DFT results

Calculations on zirconium monosulfide (P4/nmm) (-1% biaxial strain in the (100) plane) with DFT (r2SCAN) yield a lattice parameter c of 5.500 angstrom, a ρ of 5.743 g cm⁻³, a mean NN distance of 2.616 angstrom, a d_min(Zr–first shell) of 2.616 angstrom, a maximum first-shell bond length around zirconium of 2.836 angstrom and a (100) out-of-plane strain of 1.009 %. As measured, unstrained ZrS (tetragonal, P4/nmm) has a = 3.55, c = 6.31 Å. With DFT-PBE, we obtain for titanium orthosilicate (I-4) a stiffness matrix element C33 of 116.7 GPa, a stiffness matrix element C44 of 32.77 GPa, a Poisson's ratio from the Hill-averaged bulk and shear moduli of 0.372, a longitudinal wave speed c_L in a polycrystal of 8.206 km s⁻¹, a speed of sound (shear waves, polycrystal) of 3.704 km s⁻¹ and an elastic Debye temperature θ_D of 451.2 K. Calculations on SrHfB4C4 (P4/m) with PET-OMAD-S (machine-learned potential) yield a shear modulus (VRH average) of 126.3 GPa, a Young's modulus (Voigt–Reuss–Hill average) of 308.4 GPa, a stiffness matrix element C11 of 514.8 GPa, a stiffness matrix element C12 of 201.0 GPa, a stiffness matrix element C13 of 53.54 GPa and a stiffness matrix element C33 of 218.6 GPa. With MACE-MPA-0+D3(BJ) (machine-learned potential), we obtain for ordered BiSbS1.5Te1.5 (Cm) a frequency of the lowest Γ-point optical mode (negative values denote imaginary frequencies) of 38.43 1/cm. With DFT-PBE, we obtain for YHg (Pm-3m) (on the lattice of CaHg) a mean NN distance of 3.293 angstrom and a mean bond length between the Y site and its 8 nearest neighbours of 3.293 angstrom. Calculations on CSi3 (P3m1) with DFT-PBE (remark: without LO-TO splitting) yield a highest phonon wavenumber at q = 0 (without LO–TO splitting) of 697 1/cm. With RPBE, we obtain for CuAu-ordered GaP0.5As0.5 (P-4m2) (remark: without LO-TO splitting) a highest phonon wavenumber at q = 0 (without LO–TO splitting) of 330 1/cm. Calculations on inverse trirutile Cr2WO6 (no spin) with DFT-PBEsol yield a DOS near E_F (about ±0.4 eV) of 0.694 states/eV per atom and an energy difference ΔE relative to the ferromagnetically initialised solution of 568.7 meV per Cr atom. With DFT (r2SCAN), we obtain for beta-trisilicon tetranitride (-1% uniaxial strain along [1-100]) a calculated band gap of 4.94 eV. Measurements on unstrained Si3N4 (amorphous) find a band gap of 5.0 eV (approximate value). With AM05, we obtain for Fe4CoPt5 (P4/mmm) (remark: doubtful: it includes the strain energy of another functional's geometry) an E_f of -0.18 eV per atom. With DFT-PBEsol, we obtain for zinc-blende InP (F-43m) (-1.5% uniaxial strain along [110], other dimensions held) (remark: without LO-TO splitting) a highest phonon wavenumber at q = 0 (without LO–TO splitting) of 302 1/cm. In experiments on unstrained InP (zinc blende (B3), F-43m), the highest zone-centre phonon is 306.9 cm⁻¹ (confocal micro-Raman). With DFT-PBE, we obtain for ordered In0.5Al0.5N (P3m1) (-1% uniaxial strain along [0001]) an energy relative to the unstrained structure of 1.167 meV/atom and a tension-positive uniaxial stress of -2.724 GPa. Calculations on ordered W0.6Mo0.4 (Fmmm) (-1% biaxial strain in the (001) plane) with DFT-PBE yield an atomic volume of 15.8 A^3/atom. Calculations on ordered Sc0.5In0.25Al0.25N (P4/mmm) with PET-OMAD-S (machine-learned potential) (remark: without LO-TO splitting) yield a highest phonon wavenumber at q = 0 (without LO–TO splitting) of 739 1/cm. With EAM (force field), we obtain for nickel trialuminide (I4/mmm) (remark: without LO-TO splitting) a highest phonon wavenumber at q = 0 (without LO–TO splitting) of 300 1/cm. With DFT (LDA), we obtain for Cd2PbGeAs4 (I-4) (remark: doubtful: it includes the strain energy of another functional's geometry) an E_f of 0.02 eV per atom. Calculations on PbTi2NbO6 (P4/mmm) with DFT-PBEsol yield a calculated band gap of 0.00 eV. With PBE0, we obtain for zinc-blende mercury monoxide (remark: doubtful: the k-mesh, or the interpolation on it, may be too coarse) a calculated smallest direct gap of 0.626 eV. Calculations on InGa3Al3P7 (Cm) with DFT-PBEsol yield an E_f of -0.44 eV per atom. Calculations on Na2LiClBr2 (P3m1) (-3% biaxial strain in the (0001) plane) with GW (G0W0 from LDA) yield a calculated smallest direct gap of 6.528 eV. With DFT-PBE, we obtain for ordered Ge1.5Si1.5N4 (P-6) (+2.4% biaxial strain in the (0001) plane) a (0001) out-of-plane strain of -0.849 %. Calculations on La2TiGaS6 (Fm-3m) with DFT-PBE yield an atomic volume of 21.5 A^3/atom. With DFT-PBEsol, we obtain for PdNiGeSi (Pm) (remark: without LO-TO splitting) a highest phonon wavenumber at q = 0 (without LO–TO splitting) of 378 1/cm. With DFT-PBEsol, we obtain for ordered Ta0.5Nb0.5O2 (P21/c) a lattice parameter a of 5.712 angstrom, a b lattice parameter of 4.932 angstrom, a lattice parameter c of 5.710 angstrom, a ρ of 8.014 g cm⁻³, a mean NN distance of 2.010 angstrom and a conventional unit cell angle β of 119.5 deg.